DFT results

PBEsol run on Ce2O2S (space group P-3m1), +1% biaxial strain in the (0001) plane finished: largest spin moment on one atom = 0.786 μB, energy relative to the unstrained cell = 2.319 meV/atom, mean in-plane stress, positive in tension = 2.051 GPa
HSE06 run on Mn2VS4 (space group C2/m) finished: largest spin moment on one atom = 3.845 μB
PBEsol run on FrKMnF5 (space group Pmmm) finished: largest spin moment on one atom = 3.280 μB
BEEF-vdW run on KNiAu3C6N6 (space group P312) finished: largest spin moment on one atom = 1.616 μB
TASK run on BiVH6 (space group R-3) finished: largest spin moment on one atom = 1.965 μB
vdW-DF run on LaNi2S4 (space group I41/a) finished: largest spin moment on one atom = 0.319 μB
BEEF-vdW run on BaVO3 (space group P21/m) finished: largest spin moment on one atom = 0.976 μB
HSE06 run on PrCuO3 (space group R-3c), +3.38% shear, axes [11-20] and [0001] (remark: doubtful) finished: largest spin moment on one atom = 1.873 μB
r2SCAN+rVV10 run on LiLa2FeO6 (space group R-3), -3% biaxial strain in the (11-20) plane (remark: not the ground state) finished: largest spin moment on one atom = 2.407 μB, energy relative to the unstrained cell = 18.34 meV/atom, mean in-plane stress, positive in tension = -9.465 GPa
r2SCAN+SOC run on LiCrTe2 (space group P-3m1), ++− spin pattern finished: largest spin moment on one atom = 3.288 μB, largest orbital moment on one atom, in size = 0.030 μB, energy relative to the parallel start = -1.494 meV per Cr atom; vs expt.: LiCrTe2 (P-3m1): ordered moment 3.09 μB (for Cr, 1.8 K, neutron powder diffraction)
LDA run on Ta2Ag9Ni (space group P4/mmm) (remark: doubtful: a missing or small moment may come from starting with too little spin, or none) finished: largest spin moment on one atom = 0.001 μB
LDA run on β-oxygen (O), at a pressure of 0.5 GPa finished: largest spin moment on one atom = 0.625 μB
r²SCAN run on perovskite KNiF3, (001) biaxial strain, ε_∥ = +1.5%, ε_⊥ = 0 finished: largest spin moment on one atom = 1.711 μB, energy relative to the unstrained cell = 3.043 meV/atom, mean in-plane stress, positive in tension = 3.063 GPa; vs expt.: unstrained KNiF3 (perovskite, Pm-3m): ordered moment 2.2 μB (for Ni)
LDA run on Sr2UCu2S5 (space group C2/m) finished: largest spin moment on one atom = 1.718 μB
HSEsol run on Sr2NiWO6 (space group I4/m), ε = +2% along [001], all other strain components zero finished: largest spin moment on one atom = 1.733 μB; vs expt.: Sr2NiWO6 (I4/m): ordered moment 1.9 μB (for Ni, give or take 0.2, at 1.5 K, by neutron diffraction, on a powder)
HSE06 run on Na2VS2F (space group C2/m), at a pressure of 4 GPa finished: largest spin moment on one atom = 1.786 μB
LDA run on C14H20CuF12N2O2 (space group P2/c) finished: largest spin moment on one atom = 0.507 μB
r²SCAN run on CuTaVO6 (space group P1) (remark: not the ground state) finished: largest spin moment on one atom = 0.661 μB
PBEsol+U run on Ba2UMnS6 (space group Fm-3m) finished: largest spin moment on one atom = 4.198 μB
PBEsol+U run on K2BaMnV2O8 (space group P-3m1) finished: largest spin moment on one atom = 4.584 μB
LDA run on RuNi2Ga (space group P4/mmm), constrained to the FeNi2Ga lattice (remark: doubtful) finished: largest spin moment on one atom = 0.000 μB
HSEsol run on Cr4C3O (space group Cmmm) finished: largest spin moment on one atom = 2.658 μB
PBEsol run on Sc2MnZrO6 (space group R3) finished: largest spin moment on one atom = 4.290 μB
PBEsol+SOC run on Ti5Co4Al (space group P4/mmm) finished: largest spin moment on one atom = 0.556 μB, largest orbital moment on one atom, in size = 0.019 μB
AM05 run on CrSnO2 (space group P63/mmc), ferromagnetic alignment finished: largest spin moment on one atom = 2.837 μB
LDA+U run on RbFeCl3 (space group Pm-3m), -0.75% uniaxial strain along [001] finished: largest spin moment on one atom = 3.588 μB; vs expt.: unstrained RbFeCl3 (P63/mmc): ordered moment 2 μB (for Fe, 1.6 K, neutron powder diffraction)
HSE06 run on trirutile Ta2VO6, +2% equibiaxial strain in (100) (remark: not the ground state) finished: largest spin moment on one atom = 2.571 μB
PBEsol+SOC run on MgMn5Te6 (space group P3m1) finished: largest spin moment on one atom = 4.346 μB, largest orbital moment on one atom, in size = 0.021 μB
r2SCAN+SOC run on CoCl2 (space group P-3m1) finished: largest spin moment on one atom = 2.623 μB, largest orbital moment on one atom, in size = 0.084 μB; vs expt.: CoCl2 (rhombohedral, R-3m): ordered moment 3.1 μB (for Co, neutron diffraction)
rMS-RPBEl run on InMnVF6 (space group P312), uniaxial strain ε = -1.2% along [11-20] finished: largest spin moment on one atom = 4.615 μB
r2SCAN+rVV10 run on V2OH2F2 (space group C2/c), +1.2% shear, axes [010] and [001] finished: largest spin moment on one atom = 1.558 μB, energy relative to the unstrained cell = 0.333 meV/atom, shear stress = 0.828 GPa
MS1 run on CmS2 (space group P21/m), uniaxial strain ε = -1.6% along [001] finished: largest spin moment on one atom = 6.747 μB